crystal  space group  system  theory  remark  result  measured
Sn5SSe3Te  #160  -  HISS  -  computed smallest direct gap 0.442 eV  -
LaLuScCd3  I4/mmm  -  r²SCAN  -  volume 25.2 Å³ per atom  -
2H-SnS2  -  -  rVV10  doubtful: two programs disagree under rVV10  lattice thermal conductivity along the c axis at 300 K 2.165 W/(m K)  SnS2 (P-3m1): thermal conductivity 3.45 W/(m K) (nanostructure, 16 nm, in the basal plane, 295 K, microfabricated thermoelectric measurement platform)
ZnHg3Te4  #38  external pressure of 2 GPa  HSE  -  computed band gap 0.49 eV  -